First-principles data

cubic perovskite lanthanum aluminum oxide, -1.5% uniaxial strain along [110]
functional: GW (G0W0 from PBE)
calculated bandgap energy: 4.62 eV
measured: unstrained LaAlO3 (R-3c): band gap = 5.6 eV (single crystal, optical measurement)

Y₃Pd₄ (R3̄), +3% uniaxial strain along [0001]
functional: r2SCAN
volume: 20.8 Å^3/atom

YScInN₃ (I4mm), -2% biaxial strain in the (100) plane
functional: r2SCAN
lowest q = 0 optical phonon frequency ν_opt (minus sign if imaginary): 115.8 cm⁻¹

TaNbP₂ (Pmm2), +1% uniaxial strain along [100]
functional: LDA
near-Fermi-level density of states (DOS, window half-width ≈ 0.2 eV): 0.195 states/eV per atom
strain energy: 1.049 meV/atom
tension-positive uniaxial stress: 2.235 GPa

HfZrTi₂O₈ (C2/m)
functional: GLLB-SC
calculated Eg (direct): 4.229 eV

CdHgZn₂Te₄ (I4̄)
functional: HSE06@PBE
calculated bandgap energy: 1.35 eV

Ti₃Mo₃Co₇ (R3m), +0.75% biaxial strain in the (11-20) plane
functional: LDA
near-Fermi-level density of states (DOS, window half-width ≈ 0.4 eV): 1.405 states/eV per atom

In₆AlP₅As₂ (R3m), +3% biaxial strain in the (0001) plane
functional: PBEsol
calculated bandgap energy: 0.24 eV

LaNi₂BiSi (I4mm)
functional: RPBE
near-Fermi-level density of states (DOS, window half-width ≈ 0.2 eV): 0.612 states/eV per atom

nickel monosilicide (P4/mmm)
functional: LDA
crystallographic density Dx: 6.688 g cm⁻³
⟨dNN⟩: 2.434 Å
unit cell dimension a: 2.597 Å
c-axis lattice parameter: 3.195 Å
mean bond length between the Ni site and its 12 nearest neighbours: 2.488 Å
measured: NiSi (B31 (MnP type), Pnma): density = 5.86 g/cm³

LaCoSb3 (C2/m)
functional: PBEsol
E_f: -0.43 eV/atom

Sn₄S₃Se (Imm2), -2% uniaxial strain along [100]
functional: rev-vdW-DF2
unit cell dimension a: 4.050 Å
length of lattice vector b: 8.377 Å
c-axis lattice parameter: 11.60 Å
crystallographic density Dx: 5.487 g cm⁻³
⟨dNN⟩: 2.643 Å
d_min(S–first shell): 2.609 Å

dicadmium stannate (Fd3̄m)
functional: MACE-MPA-0 (machine-learned potential)
E_f: -1.37 eV/atom

ZrVF₆ (Fm3̄m)
functional: LDA
G_Hill: 38.74 GPa
Hill-averaged Young's modulus: 103.8 GPa
elastic stiffness coefficient c11: 292.6 GPa
elastic stiffness coefficient c12: 15.33 GPa
elastic stiffness coefficient c44: 10.06 GPa
largest local magnetic moment (spin contribution): 2.501 μ_B

YSc₂In₂N₅ (R3m)
functional: PET-OMAD-S (machine-learned potential)
remark: without LO-TO splitting
ω_max(Γ): 617 cm⁻¹

Cu5Co3 (P-6m2), at 4 GPa
functional: PBE
total magnetic moment per atom: 0.61 Bohr magnetons per atom

barium silicide (P6/mmm), at 0.5 GPa
functional: SevenNet-0 (machine-learned potential)
remark: without LO-TO splitting
ω_max(Γ): 254 cm⁻¹
measured: BaSi2 (orthorhombic, Pnma): highest zone-centre phonon = 486 cm⁻¹ (film, Raman microscopy)

zirconium titanate (Cmmm), +0.8% biaxial strain in the (100) plane
functional: PBE
lowest q = 0 optical phonon frequency ν_opt (minus sign if imaginary): -240.1 cm⁻¹
average ε∞: 6.471
long-wavelength index of refraction (isotropic average): 2.544
measured: ZrTiO4 (Pbcn): refractive index = 2.2 (film, at 500 nm)

Ti₃TaCo₈ (R3m)
functional: SevenNet-l3i5 (machine-learned potential)
bulk modulus K: 189 GPa

CuInC2O6 (R-3)
functional: HSE06
calculated bandgap energy: 2.12 eV

Sr₂HgB₂O₆ (R3̄m)
functional: PBE
E_f: -2.25 eV/atom

Hf2N2O (Cmc21)
functional: PBE
volume: 20.3 Å^3/atom

germanium-III, +2.4% uniaxial strain along [110]
functional: GFN1-xTB (tight binding)
lowest q = 0 optical phonon frequency ν_opt (minus sign if imaginary): 53.41 cm⁻¹

Ti10CuSn6 (P-31m), +3% shear strain between [1-100] and [11-20]
functional: PET-OMAD-S (machine-learned potential)
strain energy: 2.823 meV/atom
σ_shear: 1.687 GPa

BaFeSi (P2₁/c)
functional: PBE
volume: 25.5 Å^3/atom

InAl₂As₃ (P3m1), -1% biaxial strain in the (0001) plane
functional: revPBE+D3(BJ)
volume: 24.2 Å^3/atom

beta-trisilicon tetranitride (P6₃/m), +2.25% biaxial strain in the (11-20) plane, other dimensions held
functional: PBEsol
electron effective mass m*: 0.50 mₑ
measured: Si3N4 (amorphous): electron mass = 0.5 m_e (film, approximate value)

Ag₂TaNbO₆ (R3)
functional: r2SCAN
remark: doubtful: it includes the strain energy of another functional's geometry
E_f: -2.18 eV/atom

WMoS₄ (P6̄m2), -2.4% biaxial strain in the (0001) plane
functional: HSE06@PBE
calculated Eg (direct): 2.578 eV
measured: unstrained WMoS4 (alloy, P63/mmc): smallest direct gap = 1.92 eV (80 K, reflectance)

B2 ruthenium monoaluminide, at 6 GPa
functional: LAK
remark: without LO-TO splitting
ω_max(Γ): 332 cm⁻¹

PtSeTe, nanosheet, +1% biaxial strain in its plane
functional: LDA
remark: doubtful
work function Φ: 5.32 eV

EuAl₂Si₂ (P3̄m1)
functional: PBEsol
crystallographic density Dx: 4.232 g cm⁻³
⟨dNN⟩: 2.603 Å
unit cell dimension a: 4.161 Å
c-axis lattice parameter: 6.856 Å
mean bond length between the Eu site and its 6 nearest neighbours: 2.993 Å
measured: a = 4.178, c = 7.249 Å (single crystal, 298 K, single-crystal X-ray diffraction)